| Formula | Symmetry | Theory | C33 [GPa] | C44 [GPa] | C66 [GPa] | observed |
|---|---|---|---|---|---|---|
| elpasolite cesium silver bismuth bromide | - | HSEsol | 44.5 | 7.4 | 7.4 | C44 10.1 GPa (single crystal, 293 K, Brillouin light scattering) |
| orthorhombic BaV2O6·H2O | P2_12_12_1 | r²SCAN | 33.5 | 15.4 | 27.2 | - |